Simulation summary

[PBEsol] GaInAs2 [Cm], in the InGaSb2 lattice (remark: without LO-TO splitting): highest phonon wavenumber at q = 0 (without LO–TO splitting) = 186 cm-1
[HSE06] Sn2Co2Ba [I4/mmm], in the BaIr2Sn2 lattice (remark: doubtful: the run may have ended in a false, metastable or unconverged electronic or spin state; without LO-TO splitting): highest phonon wavenumber at q = 0 (without LO–TO splitting) = 181 cm-1
[PET-OMAD-S+D3(BJ) (machine-learned potential)] Zn5Se4Te [I-4m2], ε_biax = -2% in the (100) plane (remark: without LO-TO splitting): highest phonon wavenumber at q = 0 (without LO–TO splitting) = 245 cm-1
[PET-MAD-S 1.6 (machine-learned potential)] InAg2F5 [Immm] (remark: without LO-TO splitting): highest phonon wavenumber at q = 0 (without LO–TO splitting) = 571 cm-1
[PBEsol] Zr4Sn2CN [P-3m1] (remark: without LO-TO splitting): highest phonon wavenumber at q = 0 (without LO–TO splitting) = 580 cm-1
[GAM] AgTi2 [I4/mmm], uniaxially strained by -1% along [100] (remark: without LO-TO splitting): highest phonon wavenumber at q = 0 (without LO–TO splitting) = 305 cm-1
[PET-OMAD-S (machine-learned potential)] CuPtSb2 [P-3m1] (remark: without LO-TO splitting): highest phonon wavenumber at q = 0 (without LO–TO splitting) = 211 cm-1
[PET-MAD-S 1.6 (machine-learned potential)] GaAlIn2Te4 [I-42m] (remark: without LO-TO splitting): highest phonon wavenumber at q = 0 (without LO–TO splitting) = 332 cm-1
[HSE06] Ga5ZnHf2 [Cmmm] (remark: without LO-TO splitting): highest phonon wavenumber at q = 0 (without LO–TO splitting) = 227 cm-1
[rev-vdW-DF2] Sr2TeBr2 [R-3m], uniaxially strained by +0.75% along [0001] (remark: without LO-TO splitting): highest phonon wavenumber at q = 0 (without LO–TO splitting) = 159 cm-1
[r2SCAN+D4] Al5P2As3 [I-4m2], P = 1.5 GPa (remark: without LO-TO splitting): highest phonon wavenumber at q = 0 (without LO–TO splitting) = 463 cm-1
[r2SCAN] NiRhWV [Pmmm] (remark: without LO-TO splitting): highest phonon wavenumber at q = 0 (without LO–TO splitting) = 274 cm-1
[PBEsol] Mg3BAsO3 [P63/mmc] (remark: without LO-TO splitting): highest phonon wavenumber at q = 0 (without LO–TO splitting) = 1365 cm-1
[PBEsol] ZrTi3Au4 [P4mm] (remark: without LO-TO splitting): highest phonon wavenumber at q = 0 (without LO–TO splitting) = 273 cm-1
[PBEsol] Ga2Al2P3N [P3m1] (remark: without LO-TO splitting): highest phonon wavenumber at q = 0 (without LO–TO splitting) = 681 cm-1
[PET-OMat-S (machine-learned potential)] MgNaKTe2 [I-4m2] (remark: without LO-TO splitting): highest phonon wavenumber at q = 0 (without LO–TO splitting) = 239 cm-1
[HSE06] GaInAsP [P-4m2], +1.5% strain along [001], no Poisson relaxation (remark: without LO-TO splitting): highest phonon wavenumber at q = 0 (without LO–TO splitting) = 348 cm-1
[SevenNet-0 (machine-learned potential)] NaCuHgSnSe4 [I-4] (remark: without LO-TO splitting): highest phonon wavenumber at q = 0 (without LO–TO splitting) = 196 cm-1
[r2SCAN] NiTiSi4 [R-3m], uniaxially strained by -0.75% along [11-20] (remark: without LO-TO splitting): highest phonon wavenumber at q = 0 (without LO–TO splitting) = 424 cm-1
[PBEsol] Zn5HgS4Te2 [R3], [11-20]–[0001] shear strain: +1.5% (remark: without LO-TO splitting): highest phonon wavenumber at q = 0 (without LO–TO splitting) = 316 cm-1
[PBEsol] MoP [P-6m2], +1.5% shear strain between [11-20] and [1-100] (remark: without LO-TO splitting): highest phonon wavenumber at q = 0 (without LO–TO splitting) = 412 cm-1; vs expt.: unstrained MoP (P-6m2): highest zone-centre phonon = 409 cm⁻¹ (single crystal, Raman at room temperature)
[HSE06+D3] As2Se3 [P-3m1], +2.4% biaxial strain in the (0001) plane (remark: without LO-TO splitting): highest phonon wavenumber at q = 0 (without LO–TO splitting) = 255 cm-1
[MACE-MPA-0+D3(BJ) (machine-learned potential)] GaScO3 [Pcca] (remark: without LO-TO splitting): highest phonon wavenumber at q = 0 (without LO–TO splitting) = 758 cm-1
[MACE-MPA-0 (machine-learned potential)] NbTa3As4O4 [P1] (remark: without LO-TO splitting): highest phonon wavenumber at q = 0 (without LO–TO splitting) = 516 cm-1